r2SCAN+rVV10 run on Bi2 Ge1 Te4 (R-3m, #166), R-3m order with 40% unlike pairs finished: V/N = 32.6 Å³ per atom; vs lab value: Bi2 Ge1 Te4 (R-3m): volume 29.61 Å³/atom (diffraction)
r2SCAN+D3(BJ) run on Hf1 Se6 Sn1 Zr1 (R-3, #148) finished: V/N = 25.9 Å³ per atom
SevenNet-0 (machine-learned potential) run on CrIr3Ru2 (Amm2) finished: V/N = 13.8 Å³ per atom
SOGGA run on Ni1 Pt6 Ru1 (P4/mmm, #123) finished: V/N = 14.1 Å³ per atom
GGA-PBEsol run on Al3 Co3 Ni2 Ti2 (P4mm, #99), at 2 GPa finished: V/N = 11.9 Å³ per atom
rVV10 run on Al4 C1 Cl6 O1 (R3m, #160), at 1 GPa finished: V/N = 24.5 Å³ per atom
r2SCAN+rVV10 run on S1 Te1 W1 (P3m1, #156) finished: V/N = 21.7 Å³ per atom
GGA-PBEsol run on ordered HgS0.5Se0.25Te0.25 (P-4m2, #115) finished: V/N = 28.6 Å³ per atom
SevenNet-0 (machine-learned potential) run on Cu15 Ni1 (P-6m2, #187) finished: V/N = 11.7 Å³ per atom
PET-MAD-S 1.6 (machine-learned potential) run on Cs2PtI6 (Fm-3m), +1.5% biaxial strain in the (111) plane finished: V/N = 43.4 Å³ per atom; vs lab value: unstrained Cs2PtI6 (Fm-3m): volume 38.59 Å³/atom (diffraction)
HSE run on Al1 In2 Pd1 Rh2 Zr3 (Amm2, #38), +1% biaxial strain in the (001) plane finished: V/N = 18.6 Å³ per atom
r²SCAN run on Au1 Ni1 Pd4 Sn4 (Pm, #6) finished: V/N = 18.7 Å³ per atom